compound & space group & system & functional & remark & result & experiment \\
\hline
VO & R3̄m & initially C2/m & PBEsol & - & volume 8.6 Å³ per atom & VO (Fm-3m): volume 8.74 Å³/atom (diffraction) \\
KLaHf₂O₆ & Amm2 & - & MACE-MPA-0 (machine-learned potential) & - & energy of formation -3.45 eV per atom & - \\
Ta4Pd & Fmmm & - & MACE-MPA-0 (machine-learned potential) & - & energy of formation -0.14 eV per atom & - \\
Li₂CuSbS₄ & Pc & +1% (001) biaxial strain & r2SCAN & - & longest distance from S to its first shell of neighbours 2.482 Å; strain normal to the (001) plane -0.851 % & - \\
Nb₂AlC MAX phase & P6₃/mmc & - & HSE06 & - & density of states within about 0.2 eV of the Fermi level 0.330 states/eV per atom; shear modulus (Hill average) 124.2 GPa; Young's modulus (Hill average) 304.2 GPa; elastic constant C11 329.1 GPa; elastic constant C12 98.77 GPa; elastic constant C13 120.9 GPa & shear modulus 117 GPa, Young's modulus 286 GPa (polycrystal, ultrasonic speeds of sound) \\
Hf₂Ti₄NiSb & Pm & -1.6% (100) biaxial strain & HSE06 & - & density of states within about 0.2 eV of the Fermi level 0.613 states/eV per atom; energy relative to the unstrained cell 6.954 meV/atom; mean in-plane stress, positive in tension -4.144 GPa & - \\
RaSr₂Hg₆As₆ & P3̄1m & - & r2SCAN & - & energy of formation -0.50 eV per atom & - \\
BiVCl₆ & R3̄ & -2% uniaxial deformation along [0001] & LDA & - & density of states within about 0.2 eV of the Fermi level 0.725 states/eV per atom; spin polarisation near the Fermi level 100 %; largest spin moment on one atom 1.744 μB; energy relative to the unstrained cell 1.255 meV/atom; uniaxial stress, positive in tension -0.935 GPa & - \\
K₄PdP₂ & R3̄m & - & PET-OMat-S (machine-learned potential) & without LO-TO splitting & top optical phonon 356 cm⁻¹ & - \\
LiBa₄Nb₃O₁₂ & Im3̄m & - & PBEsol & - & shear modulus (Hill average) 83.60 GPa; Young's modulus (Hill average) 207.2 GPa; elastic constant C11 239.5 GPa; elastic constant C12 79.05 GPa; elastic constant C44 85.91 GPa & - \\
KAuCdS₂ & P2/c & - & r2SCAN & - & transverse speed of sound in a polycrystal 1.387 km/s; elastic Debye temperature 155.8 K & - \\
Mo₃Au & Pm3̄n & - & r2SCAN & - & bulk modulus 258 GPa & - \\